Computed values

MgCd2ZnSe4 (Pmmm) (at 3 GPa) was studied in PBE, where its cell volume per atom equals 21.1 Å³ per atom. ZrSnSi2O8 (Pm) (on the lattice of ZrTiSi2O8) was studied in PBEsol (remark: doubtful), where its direction-averaged hole mass m_h (harmonic mean) equals 2.790 m0. W2MoSi6 (C222) was studied in HSE06, where its computed band-gap energy equals 0.37 eV. Within PBE+U, CaNi2P2O8 (P-3) is found to have a formation energy per atom of -2.50 eV/atom. rubidium telluride (P6_3/mmc) (at 4.5 GPa) was studied in vdW-DF-cx, where its electron band mass equals 0.26 m0. Ti3V2Ge3 (P6_3/mcm) (uniaxial strain ε = +0.8% along [0001]) was studied in PBE, where its computed band-gap energy equals 0.00 eV. Within GW (G0W0@PBE), CaCO3 (Ama2) (at 2.5 GPa) is found to have a computed direct band gap of 8.078 eV. WC-type tungsten mononitride was studied in SevenNet-l3i5 (machine-learned potential) (remark: without LO-TO splitting), where its highest Γ-point phonon frequency equals 260 1/cm. Within r2SCAN, In2GaSb3 (Imm2) is found to have a formation energy per atom of -0.23 eV/atom. Fe2PtNi (R3m) was studied in PBEsol, where its formation energy per atom equals 0.03 eV/atom. SrTi2ZrO6 (P4/mmm) was studied in PBEsol, where its second-order elastic constant C33 equals 376.7 GPa and its second-order elastic constant C44 equals 29.37 GPa. Within MACE-MPA-0+D3(BJ) (machine-learned potential), MgCd2ZnTe4 (Cm) is found to have a formation energy per atom of -0.46 eV/atom. zinc blende ZnS was studied in PBE, where its computed direct band gap equals 1.944 eV. As measured, it has a band gap of 3.7 eV (295 K, optical transmission). InGa5N6 (Cm) was studied in HSE06@PBE, where its computed direct band gap equals 2.436 eV. TlBiGe2N4 (I-4) was studied in MACE-MPA-0 (machine-learned potential) (remark: doubtful: it relaxed to a cell whose proportions differ from the given one's by over 8%), where its formation energy per atom equals 0.31 eV/atom. Within LDA, SbAl5P3As3 (Cm) is found to have a computed direct band gap of 1.110 eV. MoReS3Se (Pmm2) ((010) plane strained biaxially by -2.4%, remaining dimensions unchanged) was studied in rev-vdW-DF2, where its average distance from each atom to its closest neighbor equals 2.416 angstrom, its distance from selenium to the closest atom in its first coordination shell equals 2.530 angstrom and its maximum distance from Se to its first-shell neighbors equals 2.539 angstrom. Within PBE+D3(BJ), Ta2WMoSe8 (P3m1) is found to have a cell volume per atom of 20.5 Å³ per atom. Within SCAN, PbGe2SnTe5 (P3m1) (+2% equibiaxial strain in (0001)) is found to have a density of states N(E) averaged over approximately E_F ± 0.2 eV of 0.444 states/eV per atom. Within PBE+D3(BJ), tin dioxide (P-3m1) is found to have a total (electronic + ionic) dielectric constant of 8.6. As measured, SnO2 (cassiterite, P42/mnm) has a static permittivity of 14 (natural mineral grains). ferroelectric orthorhombic hafnia (uniaxial strain ε = +2% along [100]) was studied in AM05, where its computed band-gap energy equals 4.46 eV. Measurements on HfO2 (phase not stated) find a band gap of 6.0 eV (gate oxide). silver orthovanadate (I-42m) (at 4 GPa) was studied in PBEsol, where its cell volume per atom equals 14.2 Å³ per atom. Experimentally, Ag3VO4 (C2/c) at ambient pressure has a volume of 14.55 Å³/atom (153 K, diffraction). Within LDA, TiNbAlC (P-3m1) is found to have a cell volume per atom of 13.7 Å³ per atom. Within r2SCAN+D3(BJ), TaNbW2S8 (P1) (-1% equibiaxial strain in (100)) is found to have a maximum distance from Ta to its first-shell neighbors of 2.455 angstrom and a strain along the (100) plane normal of 0.224 %.